ordered Ga₀.₄Al₀.₆As₀.₈P₀.₂ [#160] by PBE+D3(BJ) → electron effective mass m* 0.10 mₑ
Bi₄NO₄Br [#12], -4.5% uniaxial strain along [010] by PET-OMat-S+D3(BJ) (machine-learned potential) → E_strained − E_unstrained 14.25 meV/atom, σ_uniaxial (tensile > 0) -5.691 GPa
hafnium(IV) sulfide, two-dimensional crystal by DFT (PBEsol) → theoretical minimum vertical band gap 1.989 eV
ordered In₀.₇₅Ga₀.₂₅P₀.₂₅As₀.₇₅ [#160], -1.5% uniaxial strain along [11-20] by DFT (PBEsol) → unit-cell edge length c 41.36 angstrom, ρ_calc 5.356 g/cm3, mean nearest-neighbor separation 2.539 angstrom, smallest first-neighbour distance of arsenic 2.452 angstrom, longest center-to-vertex distance in the As coordination polyhedron 2.621 angstrom, mean transverse normal strain 0.434 %
Li₂NbO₂ [#12] by rSCAN → DOS near EF (about ±0.4 eV) 0.188 states/eV per atom
body-centered cubic gold by DFT (PBE) (remark: doubtful) → DOS near EF (about ±0.2 eV) 0.292 states/eV per atom
K2AgSbI6 [Fm-3m] by AM05 → theoretical Eg 0.29 eV
antifluorite dilithium selenide by GW (G0W0@PBE) → theoretical minimum vertical band gap 4.956 eV
Pt₂NI [#115] by revPBE (remark: doubtful: it includes the strain energy of another functional's geometry) → ΔEf 0.80 eV per atom
ordered HgS₀.₂₅Se₀.₂₅Te₀.₅ [#6] by Stillinger-Weber (force field) (remark: without LO-TO splitting) → highest phonon wavenumber at q = 0 (without LO–TO splitting) 320 cm^-1
GeSi₅ [#44], +3.6% shear strain between [100] and [001] by Tersoff (force field) → E_strained − E_unstrained 5.709 meV/atom, τ 2.489 GPa
K₂SrH₂Cl₂ [#123], at 4 GPa by PBE+D3(BJ) → volume per atom 23.7 Å^3/atom
VNbO₄ [#65], -2.4% uniaxial strain along [100] by SevenNet-0 (machine-learned potential) → volume per atom 11.5 Å^3/atom
ordered Ga₀.₅Al₀.₅N [#156], +1% biaxial strain in the (0001) plane by PBE+D3 → volume per atom 11.2 Å^3/atom
ordered Ge₁.₅Si₁.₅N₄ [#143] by DFT (PBEsol) → unit-cell edge length a 8.019 angstrom, unit-cell edge length c 5.822 angstrom, ρ_calc 4.243 g/cm3, mean nearest-neighbor separation 1.768 angstrom, smallest first-neighbour distance of silicon 1.728 angstrom, longest center-to-vertex distance in the Si coordination polyhedron 1.763 angstrom
ScZn4 [I4/mmm] by PET-MAD-S 1.6 (machine-learned potential) → lowest q = 0 optical phonon frequency ν_opt (minus sign if imaginary) 22.74 cm^-1
Be₂HfCo [#225] by DFT-LDA → DOS near EF (about ±0.2 eV) 0.448 states/eV per atom, mean Fermi speed 4.332 10⁵ m/s
In₄BSc₃N₈ [#156] by DFT (PBEsol) → hole effective mass (harmonic mean over directions) 0.490 mₑ
WSiC₂ [#186] by DFT (PBEsol) (remark: doubtful: it includes the strain energy of another functional's geometry) → ΔEf 0.31 eV per atom
KMgVF₆ [#74] by PBE+U → largest on-site spin moment 1.900 μ_B
CsCl-type CaHg by DFT (PBEsol) → DOS near EF (about ±0.2 eV) 0.558 states/eV per atom, mean Fermi speed 7.893 10⁵ m/s, melting temperature Tm 1194 K; vs experimental value: melting point = 1234 K (polycrystal, thermal analysis)
Ba₂TiSnO₆ [#123], -3% biaxial strain in the (110) plane, other dimensions held by PET-MAD-S 1.6 (machine-learned potential) → E_strained − E_unstrained 33.10 meV/atom, avg. in-plane stress (+ = tension) -14.14 GPa
MoSSe [#187], -0.75% biaxial strain in the (0001) plane by GFN1-xTB (tight binding) (remark: doubtful: it relaxed to a cell whose proportions differ from the given one's by over 8%) → theoretical Eg 0.62 eV; vs experimental value: MoSSe (P3m1): optical gap = 1.68 eV (film, 1 layer, photoluminescence)
monoclinic hafnium(IV) oxide by PBE0@PBE → theoretical Eg 6.59 eV; vs experimental value: band gap = 6.0 eV (monoclinic, approximate)